{"formula": "CuP2", "sg": "P21/c", "xc": "PBE", "calculated band gap [eV]": 0.85, "lab value": "band gap = 1.55 eV (optical absorption edge at room temperature)"}
{"formula": "rhombohedral Li2TaNbO6", "sg": "R3, No. 146", "xc": "PBEsol", "calculated band gap [eV]": 3.48}
{"formula": "CuPt-ordered GaAlAs2", "sg": "R3m", "xc": "HSE06", "calculated band gap [eV]": 1.88}
{"formula": "monoclinic Ga2AlSbAs2", "sg": "Cm, No. 8", "xc": "optB88-vdW", "calculated band gap [eV]": 0.26}
{"formula": "CdI2-type SnSe2", "xc": "HSE06@PBE", "calculated band gap [eV]": 0.92, "lab value": "optical gap = 1.21 eV (300 K, piezoreflectance)"}
{"formula": "wurtzite MgTe", "sg": "P63mc", "case": "(10-10) surface, 8.0 Å film", "xc": "HSE06@PBE", "calculated band gap [eV]": 3.24, "lab value": "bulk MgTe (β, wurtzite, P63mc): band gap = 3.49 eV (direct)"}
{"formula": "zinc-blende SnC", "xc": "GW (G₀W₀@PBE)", "calculated band gap [eV]": 1.09}
{"formula": "trigonal In2SeS", "sg": "P-3m1, No. 164", "xc": "HSE06@PBE", "calculated band gap [eV]": 1.23}
{"formula": "AgLiS", "sg": "F-43m", "xc": "PBEsol+D3(BJ)", "calculated band gap [eV]": 0.38}
{"formula": "monoclinic WMoS2Te2", "sg": "Cm, No. 8", "case": "two-dimensional crystal, 2L", "xc": "r2SCAN+rVV10", "calculated band gap [eV]": 1.24}
{"formula": "orthorhombic NbWO4", "sg": "Cmmm, No. 65", "xc": "PBEsol", "calculated band gap [eV]": 0.00}
{"formula": "monoclinic Ga2O3 (100)", "case": "film 17.9 angstroms in thickness", "xc": "LDA", "calculated band gap [eV]": 2.15, "lab value": "bulk Ga2O3 (β, C2/m): optical gap = 4.7 eV (single crystal, (100) face, UV transmission)"}
{"formula": "tetragonal HfTiSnSiO8", "sg": "I-4m2, No. 119", "xc": "PBE+U+D3(BJ)-ATM", "calculated band gap [eV]": 2.68}
{"formula": "brookite TiO2", "xc": "HSE06", "calculated band gap [eV]": 3.89, "lab value": "band gap = 3.2 eV (brookite, approximate)"}
{"formula": "KNaTaNbO6", "sg": "Pmm2", "xc": "HSE06@PBE", "calculated band gap [eV]": 3.73}
{"formula": "tetragonal Ba2Sr2Hf3ZrO12", "sg": "P4mm, No. 99", "xc": "HSE06@PBE", "calculated band gap [eV]": 5.35}
{"formula": "monoclinic FeMoSi2 (100)", "sg": "P21, No. 4", "case": "film 9.3 angstroms in thickness", "xc": "PBE", "calculated band gap [eV]": 0.00}
{"formula": "monoclinic KHS (010)", "sg": "P21/m, No. 11", "case": "film 12.2 angstroms in thickness", "xc": "HSE06", "calculated band gap [eV]": 4.22}
{"formula": "cuprite (Cu2O)", "case": "(111) face, film 9.7 angstroms in thickness", "xc": "PBE+U", "calculated band gap [eV]": 0.74, "lab value": "bulk Cu2O (Pn-3m): band gap = 2.2 eV (direct)"}
{"formula": "hexagonal BN", "sg": "P-6m2, No. 187", "xc": "LDA", "calculated band gap [eV]": 4.16, "lab value": "optical gap = 6.04 eV (deep-UV cryogenic micro-photoluminescence of the exciton)"}
{"formula": "tetragonal NbW4 (110)", "sg": "I4/mmm, No. 139", "case": "film 4.5 angstroms in thickness", "xc": "PBEsol", "calculated band gap [eV]": 0.00}
{"formula": "monoclinic Ni2GeSi (100)", "sg": "P21, No. 4", "case": "film 4.6 angstroms in thickness", "xc": "r2SCAN", "calculated band gap [eV]": 0.00}
{"formula": "Ti8CN3", "sg": "Cmmm", "case": "(100) surface, 3.5 Å film", "xc": "PBEsol", "calculated band gap [eV]": 0.00}
{"formula": "In2S2Se", "sg": "C2", "xc": "HSE03", "calculated band gap [eV]": 0.47}
{"formula": "tetragonal Sr2ZrTiO6", "sg": "I4/m, No. 87", "xc": "r2SCAN", "calculated band gap [eV]": 3.11}
{"formula": "monoclinic Mo2S3Se", "sg": "Pm, No. 6", "xc": "rVV10", "calculated band gap [eV]": 0.79, "lab value": "Mo2S3Se (alloy, P63/mmc): optical gap = 1.79 eV (1 layer, photoluminescence)"}
{"formula": "monoclinic Sr2MgB2S6", "sg": "C2/m, No. 12", "xc": "RPBE", "calculated band gap [eV]": 1.68}
{"formula": "hexagonal SiSn (0001)", "sg": "P63/mmc, No. 194", "case": "film thickness: 20.7 Å, termination: H", "xc": "HSE06@PBE", "calculated band gap [eV]": 0.95}
{"formula": "cubic CdHg3S4", "sg": "P-43m, No. 215", "xc": "HSE06", "calculated band gap [eV]": 0.57}
{"formula": "orthorhombic BaAg2SnSe4", "sg": "I222, No. 23", "xc": "HSE06@PBE", "calculated band gap [eV]": 0.92, "lab value": "band gap = 1.42 eV (orthorhombic)"}
{"formula": "orthorhombic Ta2NbCN2", "sg": "Amm2, No. 38", "xc": "r2SCAN+rVV10", "calculated band gap [eV]": 0.00}
{"formula": "cubic KI (001)", "sg": "Fm-3m, No. 225", "case": "film 7.2 angstroms in thickness", "xc": "HSE06@PBE", "calculated band gap [eV]": 4.87, "lab value": "bulk KI (Fm-3m): band gap = 6.17 eV"}